[PBE+MBD] BN (R3m, No. 160), scheme: MBD, parts: layers: PBE+MBD volume per atom = 8.92 A^3/atom, exfoliation energy in PBE+MBD = 21.8 meV/Å² [observed: BN (F-43m): volume = 5.91 Å³/atom (diffraction)]